We ran r²SCAN on YGaO3 in P63/mmc and found that its volume is 12.4 Å³ per atom.
When Cs2HgO2 in I4/mmm (+1% biaxial strain in the (001) plane) is calculated with GGA-PBEsol, the energy relative to the unstrained cell is 0.597 meV/atom and the mean in-plane stress, positive in tension is 0.313 GPa.
We ran WC on IrRhCo2 in Cm, #8 (+2% uniaxial strain along [010]) and found that its density of states within about 0.2 eV of the Fermi level is 1.437 states/eV per atom, its mean Fermi velocity is 3.061 10⁵ m/s, its spin polarisation near the Fermi level is -7.98 % and its largest spin moment on one atom is 1.240 μB.
We ran GGA-PBE on Ru2Ni2GeSi3 in Pm, #6 (remark: doubtful: it includes the strain energy of another functional's geometry) and found that its energy of formation is -0.45 eV per atom.
We ran GGA-PBE on Zr2MoRh3 in R-3m, #166 (+1.5% biaxial strain in the (0001) plane) and found that its density of states within about 0.2 eV of the Fermi level is 0.958 states/eV per atom, its energy relative to the unstrained cell is 7.650 meV/atom and its mean in-plane stress, positive in tension is 4.667 GPa.
When SnSb2Te4 in I-4m2, #119 is calculated with GGA-PBEsol, the volume is 32.5 Å³ per atom. Experiment gives SnSb2Te4 (R-3m) a volume of 31.94 Å³/atom (diffraction).
When SrAl2SnO6 in Imm2, #44 is calculated with MACE-MPA-0 (machine-learned potential), the volume is 10.9 Å³ per atom.
We ran r²SCAN on a two-dimensional structure of WAsBr (-1% biaxial strain in its plane) and found that its work function is 4.51 eV.
When LaNiGa2 in Cmmm is calculated with LDA, the longest distance from Ni to its first shell of neighbours is 2.474 Å.
We ran GGA-PBEsol on YInSc2O6 in R32, #155 (at 16 GPa) and found that its change in volume is -8.320 %.
When TiO2-II in Pbcn (-3% biaxial strain in the (010) plane) is calculated with vdW-DF-cx, the volume is 9.9 Å³ per atom. In experiments on unstrained TiO2 (P42/mnm), the volume is 10.40 Å³/atom (diffraction).
When La2CdS4 in Fd-3m, #227 is calculated with PBE+D3(BJ) (remark: doubtful: it includes the strain energy of another functional's geometry), the energy of formation is -1.75 eV per atom.
When AgAlO2 in P63/mmc (+1% biaxial strain in the (0001) plane) is calculated with GW (G0W0@PBEsol), the calculated smallest direct gap is 3.753 eV.
When ZrS2 in Pca21, #29 is calculated with GGA-PBEsol, the lattice constant a is 6.376 Å, the lattice constant b is 6.014 Å, the lattice constant c is 6.084 Å, the density is 4.423 g/cm³, the mean distance to the nearest neighbour is 2.514 Å and the shortest distance from Zr to its first shell of neighbours is 2.469 Å. Experiment gives ZrS2 (phase not stated) a density of 3.87 g/cm³ (hexagonal).
When SnSSe in C2/m, #12 (+1% uniaxial strain along [010], other dimensions held) is calculated with PBE+D3(BJ), the mean electron mass is 0.34 electron masses.
When GeSi2O6 in C2 (+1.5% uniaxial strain along [001]) is calculated with GGA-PBEsol (remark: doubtful), the hole mass (harmonic mean over directions) is 3.705 m_e.
We ran SevenNet-0 (machine-learned potential) on NaLiHg in P-6m2, #187 (on the lattice of NaAuHg) and found that its shear modulus (Hill average) is 7.14 GPa, its Young's modulus (Hill average) is 18.68 GPa, its elastic constant C11 is 29.81 GPa, its elastic constant C12 is 11.06 GPa, its elastic constant C13 is 11.04 GPa and its elastic constant C33 is 21.29 GPa.
When MnFe5Ni6 in P4/mmm, #123 (on the lattice of MnPt5Ni6) is calculated with GGA-PBEsol, the net moment is 1.80 μB per atom.
We ran rev-vdW-DF2 on TaWSe3Te in P3m1, #156 and found that its density of states within about 0.2 eV of the Fermi level is 0.607 states/eV per atom.
We ran MS2 on AuAgSe in Pmmm (at 15 GPa) and found that its density of states within about 0.2 eV of the Fermi level is 0.269 states/eV per atom.
When Sr4Cd4Pb3Te3 in Cm (-4.5% biaxial strain in the (001) plane, other dimensions held) is calculated with PET-OMAD-S (machine-learned potential), the energy relative to the unstrained cell is 29.91 meV/atom and the mean in-plane stress, positive in tension is -3.734 GPa.
When Pb2ZrTiO6 in P4/mmm, #123 is calculated with SevenNet-0 (machine-learned potential), the elastic constant C44 is 65.61 GPa, the Poisson's ratio (Hill average) is 0.303, the longitudinal speed of sound in a polycrystal is 5.786 km/s, the transverse speed of sound in a polycrystal is 3.078 km/s and the elastic Debye temperature is 427.9 K.
We ran r²SCAN on LiCuS in P63/mmc, #194 (+1% biaxial strain in the (0001) plane) (remark: doubtful) and found that its mean electronic relative permittivity is 7.159 and its long-wavelength refractive index (mean over directions) is 2.676.
When Ta3WC2N2 in Cm, #8 (-2.4% biaxial strain in the (100) plane) is calculated with GGA-PBEsol, the volume is 10.2 Å³ per atom.
When MgMn4S6 in R-3 is calculated with WC, the density of states within about 0.4 eV of the Fermi level is 0.540 states/eV per atom, the spin polarisation near the Fermi level is -28.36 % and the largest spin moment on one atom is 3.905 μB.
We ran SevenNet-l3i5 (machine-learned potential) on CoCu in R-3m, #166 and found that its lowest optical phonon at the zone centre (negative if imaginary) is 119.8 cm⁻¹.
We ran r²SCANh on Ba4ZrTiSn2O12 in I4/mmm, #139 (-1% biaxial strain in the (100) plane) and found that its calculated band gap is 3.73 eV.
When In3AlN4 in C2/m, #12 (+2% uniaxial strain along [001]) is calculated with HSE06@PBE, the calculated band gap is 1.49 eV.
We ran LDA on WMoS3Te in P3m1 (+1.5% shear strain between [1-100] and [0001]) (remark: doubtful) and found that its mean electron mass is 0.55 electron masses.
We ran rev-vdW-DF2 on GaB3N2P2 in P3m1 and found that its mean electron mass is 0.39 electron masses.
We ran GGA-PBE on SnSiGeO6 in P1, #1 (-4.5% biaxial strain in the (001) plane, other dimensions held) and found that its mean electron mass is 0.46 electron masses.
We ran GGA-PBE on GaAlO3 in Pmn21, #31 (+1% biaxial strain in the (001) plane) and found that its volume is 14.2 Å³ per atom.